Q: What does DFT (r2SCAN) give for rhombohedral Ge3Sn6C (space group R3m)?
A: The frequency of the lowest Γ-point optical mode (negative values denote imaginary frequencies) is 28.55 1/cm.

Task: estimate the DFT (PBEsol) result for tetragonal Ag2Ir4Cd5Mg (space group I4/mmm).
Answer: longitudinal wave velocity of the polycrystalline aggregate 3.908 km/s, polycrystalline shear wave velocity 1.804 km/s and θ_D from elastic constants 237.6 K

Q: What does rVV10 give for rhombohedral Mo2SSe2Te (space group R3m) (+2.4% (0001) biaxial strain, out-of-plane dimension fixed) (remark: doubtful: the gap is so narrow that the bands may be crossed or inverted)?
A: The calculated E_g is 0.09 eV.

Task: estimate the DFT (PBEsol) result for Mg3HgO4 (space group P-43m).
Answer: B_0 112 GPa

Task: estimate the HISS result for tetragonal SnBaN2 (space group P4/nmm) (lattice fixed to that of BaTiN2).
Answer: frequency of the lowest Γ-point optical mode (negative values denote imaginary frequencies) 96.98 1/cm

Task: estimate the GAM result for triclinic Zn6Se2TeS3 (space group P1).
Answer: enthalpy of formation -0.54 eV per atom

Task: estimate the DFT (PBEsol) result for monoclinic GaSbO4 (space group P2/c).
Answer: effective mass of electrons 0.20 m_e

Task: estimate the r²SCAN+D4+SOC result for stannite Cu2ZnSiTe4 (space group I-42m).
Answer: calculated E_g 0.35 eV
In experiments on it, the band gap is 1.47 eV (tetragonal).

Task: estimate the hybrid DFT (HSE06) result for Sn2PbSi5 (space group P-42m) (-1.5% uniaxial strain along [001]) (remark: without LO-TO splitting).
Answer: top zone-centre optical mode 438 1/cm

Task: estimate the rVV10 result for trigonal Pt3SnZrSe10 (space group P3m1).
Answer: V/N 23.7 Å^3/atom

Task: estimate the LC-ωPBE result for cubic TiZrBa2O6 (space group Fm-3m).
Answer: calculated E_g 9.21 eV
In the lab, TiZrBa2O6 (alloy, Pm-3m) shows a band gap of 3.3 eV (diffuse reflectance).

Q: What does hybrid DFT (HSE06) give for monoclinic SnHgCs2S4 (space group C2)?
A: The calculated E_g is 2.85 eV.